First-principles data

Formula, Symmetry, System, experiment, Functional, Calculated bandgap energy [eV]
ZnSn4O2(BO3)2, "P-4, No. 81", -, -, HSE, 2.87
AgTiF5, "Immm, No. 71", -, -, HSE, 3.37
RbCO2Cl, "C2/m, No. 12", -, -, DD-RSH-CAM with spin-orbit coupling, 8.77
Ca3Mg2Au2Te2, "R-3m, No. 166", -, -, r²SCAN+rVV10, 0.00
AgAlSiTe4, "I-4, No. 82", -, -, HSE, 1.79
Sr2SiS4, "P21, No. 4", -, "Sr2SiS4 (P21/m): optical gap = 4.35 eV (roughly, the onset of absorption, at an unstated temperature, by diffuse reflectance, on a powder)", HSE, 4.09
Al2SiCN2, "Imm2, No. 44", -, -, r²SCAN, 2.72
ZnBeS2, I-42d, -, -, r²SCAN, 3.56
LiGe2As3, Cc, start: r²SCAN, -, GW (G0W0@r²SCAN), 0.87
Rb2PbO2, P-1, -, -, G0W0 with spin-orbit coupling, 3.46
LaTaO4, Cmc21, -, -, DD-r²SCANH with spin-orbit coupling, 5.64
NaNbO2, "P63/mmc, No. 194", -, -, r²SCAN+rVV10, 1.71
scandium oxyfluoride, "I4/mmm, No. 139", -, -, HSE, 5.31
scheelite-type sodium yttrium molybdate, "I-4, No. 82", -, -, HSE, 4.81
RbBa4Sb3O, I4/mcm, -, -, DD-r²SCANH with spin-orbit coupling, 1.83
lithium gallium hydride, "Cmcm, No. 63", -, -, G0W0 with spin-orbit coupling, 6.87
NaInTe2, "R-3m, No. 166", -, -, r²SCAN+rVV10, 0.28
Tl2PdAs2Se6, "P-3, No. 147", -, -, HSE, 0.54
Li2RhH3, "Immm, No. 71", -, -, GGA-PBEsol, 0.00
TlBaScBr6, "P-1, No. 2", -, -, DD-r²SCANH with spin-orbit coupling, 5.07
Nb2O3I2Br2, "C2, No. 5", -, -, HSE, 1.62
SrMgH2F2, Cmc21, start: r²SCAN, -, GW (G0W0@r²SCAN), 6.66
RuOsGe3, Pbcn, -, -, HSE, 1.16
Sr2AlVO6, Fm-3m, -, -, DD-r²SCANH with spin-orbit coupling, 2.95